Task: estimate the rev-vdW-DF2 result for cubic ZrN (remark: without LO-TO splitting).
Answer: maximum zone-center phonon frequency (no LO-TO splitting) 494 1/cm

Task: estimate the PBE result for rhombohedral VTi4CN4 (R3m).
Answer: lattice parameter a 3.000 Å, cell length c 36.67 Å, calculated density 5.411 g cm⁻³, mean nearest-neighbour (NN) spacing 2.111 Å, minimum first-shell distance around N 2.089 Å and longest N–neighbour distance in the first coordination sphere 2.148 Å

Q: What does PET-OMat-S (machine-learned potential) give for trigonal AlInNSb (P3m1) (uniaxial strain ∥ [0001]: +2%)?
A: The average volume per atom is 22.4 A^3/atom.

Task: estimate the PBE result for trigonal SiPdGe (P31m).
Answer: electronic DOS in a window of about ±0.2 eV centered on the Fermi energy 0.392 states/eV per atom

Task: estimate the MACE-MPA-0 (machine-learned potential) result for tetragonal CuNi2Co (P4mm) ((001)-plane biaxial strain: -3%).
Answer: average volume per atom 10.9 A^3/atom

Q: What does PBEsol give for KNbO3 (Amm2)?
A: The softest optical mode frequency at q = 0 (negative if unstable) is -55.34 1/cm.

Q: What does PBEsol give for tetragonal Sn2PbBaO6 (P4/mmm) (uniaxial strain ∥ [110]: +1.6%)?
A: The total energy per atom referenced to zero strain is 2.365 meV atom⁻¹ and the uniaxial stress (tension positive) is 3.561 GPa.

Q: What does rev-vdW-DF2 give for monoclinic MoWO6 (Pm) ((001)-plane biaxial strain: -1%) (remark: doubtful)?
A: The conduction-band effective mass is 0.62 m_0.

Q: What does HSE06 give for α-GeSe (Pnma) (+1.5% axial strain along [001] at fixed cross-section)?
A: The calculated E_g (direct) is 1.493 eV.
Measurements on unstrained GeSe (orthorhombic layered, Pnma) find a smallest direct gap of 1.21 eV (300 K, photoreflectance).

Q: What does LDA give for colquiriite AlCaLiF6 (+1.5% biaxial (0001) strain at constant perpendicular cell length)?
A: The conduction-band effective mass is 0.57 m_0.

Q: What does LDA give for CaCdO2 (P4/mmm) (+2.4% biaxial strain in the (001) plane)?
A: The average volume per atom is 13.1 A^3/atom.

Task: estimate the r²SCAN result for NaAgSc2Te4 (P4/mmm) (remark: without LO-TO splitting).
Answer: maximum zone-center phonon frequency (no LO-TO splitting) 237 1/cm

Q: What does PBEsol give for monoclinic Ni2CoRuSi8 (Cm) (uniaxial strain ∥ [100]: +3%)?
A: The electronic DOS in a window of about ±0.4 eV centered on the Fermi energy is 0.280 states/eV per atom, the total energy per atom referenced to zero strain is 7.203 meV atom⁻¹ and the uniaxial stress (tension positive) is 5.655 GPa.

Task: estimate the PBEsol result for orthorhombic VHfSi4 (Amm2) ([100], [010] shear strain component = +2.25%).
Answer: electronic DOS in a window of about ±0.2 eV centered on the Fermi energy 0.579 states/eV per atom, total energy per atom referenced to zero strain 2.517 meV atom⁻¹ and σ_shear 2.503 GPa

Q: What does GFN1-xTB (tight binding) give for zinc-blende AlP (F-43m) (-1% biaxial strain in the (110) plane) (remark: without LO-TO splitting)?
A: The maximum zone-center phonon frequency (no LO-TO splitting) is 383 1/cm.
As measured, unstrained AlP (zincblende, F-43m) has a zone-centre TO phonon of 54.5 meV.

Q: What does PET-MAD-S 1.6 (machine-learned potential) give for orthorhombic ZnCdSSe (Pmm2) (uniaxial strain ∥ [001]: +0.8%)?
A: The average volume per atom is 24.0 A^3/atom.

Task: estimate the PBE result for tetragonal Cr2CN (P4/mmm) (remark: not the ground state).
Answer: ΔE_f -0.12 eV atom⁻¹

Q: What does LDA give for Al4PAsSb2 (I-4)?
A: The average volume per atom is 24.7 A^3/atom.

Q: What does PBEsol give for Mn2As (P4/nmm) (no spin)?
A: The lattice parameter a is 3.534 Å, the cell length c is 5.803 Å, the calculated density is 8.467 g cm⁻³ and the mean nearest-neighbour (NN) spacing is 2.362 Å.
In the lab, Mn2As (Cu2Sb type, P4/nmm) shows a = 3.76, c = 6.27 Å.

Task: estimate the PBE result for tetragonal NiPtFe2 (I4/mmm).
Answer: average volume per atom 12.7 A^3/atom

Q: What does r²SCAN give for hexagonal Cd3B2Ge3C2 (P-6m2) (under 3 GPa pressure)?
A: The average volume per atom is 15.2 A^3/atom.

Q: What does PBE give for orthorhombic SiGe (Pmma)?
A: The softest optical mode frequency at q = 0 (negative if unstable) is 100.1 1/cm.

Q: What does PW91 give for chalcopyrite AlCuS2?
A: The calculated E_g (direct) is 1.646 eV.
Experimentally, it has a band gap of 3.5 eV (optical absorption and thermoreflectance).

Q: What does LDA give for A-site-ordered perovskite Mn4Cu3CaO12 (remark: doubtful: it includes the strain energy of another functional's geometry)?
A: The ΔE_f is -1.79 eV atom⁻¹.